Simulation summary

| Crystal | Space group | Theory | Bulk modulus B [GPa] | lab value |
|---|---|---|---|---|
| Pt8AgAu | P2/m | GGA-PBEsol | 254 | - |
| magnesium orthogermanate (Mg2GeO4) | P-3m1, no. 164 | GGA-PBEsol | 113 | Mg2GeO4 (Pnma): bulk modulus 124.6 GPa (powder, synchrotron XRD in a diamond-anvil cell) |